r²SCAN+U predicts that SrZnMn(PO4)2 (P-1) has a maximum local moment m_max of 4.17 Bohr magnetons, a μ_0M_s of 0.00 T and an E(lowest non-FM order) − E(FM) of -4 meV per magnetic atom.
HSE06, on the structure from r²SCAN+U gives wilhelmkleinite (ZnFe2(AsO4)2(OH)2) an electronic contribution to the relative permittivity at the HSE06 level of 3.61.
r²SCAN+rVV10 gives the cesium selenide Cs2Se5 (P212121) a calculated density of 4.52 g cm⁻³, a decomposition energy (negative if stable) of -9 meV per atom and a cohesion energy of 2.90 eV per atom.
r2SCAN gives SiTeS (C2/m) a magnetization M of 0.0 μB per atom.
r2SCAN gives zircon-type LuAsO4 a magnetization M of 0.0 μB per atom.
r²SCAN+U predicts that CaMg30VO32 (P4/mmm) has an enthalpy of formation of -3.0 eV per atom.
HSE06 gives the yttrium gallium sulfide Y9Ga5S21 (R3) a calculated bandgap energy of 2.6 eV.
r²SCAN+rVV10 gives Hg2Sn2Sb3P (C2) a mean atomic volume of 32 Å3/atom.
r2SCAN gives the barium iridium carbide Ba4Ir3C5 (C2/m) an enthalpy of formation of -0.2 eV per atom.
r2SCAN gives ordered Sr0.5Ca1.5Si (P21/m) a calculated density of 2.53 g cm⁻³, a decomposition energy (negative if stable) of 4 meV per atom and a cohesion energy of 3.44 eV per atom.
r2SCAN gives the (11-20) surface of Cd2SeS (R3m) an E_vac − E_VBM of 6.1 eV.
HSE06 gives GeSe2 (I-42d) a calculated smallest direct gap of 2.77 eV. As measured, GeSe2 (P21/c) has a band gap of 2.74 eV (at an unstated temperature).
rev-vdW-DF2 gives ZrHg intermetallic (P4/mmm) an enthalpy of formation of -0.2 eV per atom.
Boltzmann equation in the hybrid HSE06 predicts that LiAlSe2 (Pna21) has a wave-like tunneling fraction of κL at room temperature from the Boltzmann transport equation with HSE06 of 1.21 %, a κL anisotropy (max/min) at room temperature from the HSE06 phonon BTE of 1.18, a LTC in the most thermally resistive direction at room temperature from the phonon Boltzmann equation at the HSE06 level of 8.09 W/m-K, an average phonon linewidth as a percentage of frequency at room temperature from a BTE calculation at the HSE06 level of 1.31 %, an average lattice thermal conductivity at room temperature from the Boltzmann transport equation (HSE06) of 8.73 W/m-K and an average lattice thermal conductivity at room temperature for a grain size of 20 nm (HSE06) of 2.01 W/m-K.
r²SCAN, Reuss's bound at 300 K gives Sc5Si2Te2 (Cmce) a bulk modulus in the Reuss approximation at room temperature from the r2SCAN meta-GGA of 70.6 GPa.
r2SCAN predicts that the sodium strontium oxide Na2SrO2 (P-3m1) has a lattice contribution to the thermal conductivity along a at room temperature (Boltzmann transport, r2SCAN functional) of 5.62 W/m-K, a b-axis lattice thermal conductivity at room temperature from the Boltzmann transport equation with r2SCAN of 5.62 W/m-K, a c-axis phonon thermal conductivity κph at room temperature (Boltzmann transport equation, r²SCAN meta-GGA) of 3.96 W/m-K, a phonon mean free path at 50% cumulative lattice thermal conductivity at room temperature (BTE, r2SCAN) of 31.8 nm, a Tr(κL)/3 of the isotopically pure material at room temperature (BTE, r2SCAN functional) of 5.07 W/m-K and a relative weight of four-phonon processes in the scattering of heat-conducting phonons at room temperature (r2SCAN Boltzmann transport) of 7.2 %.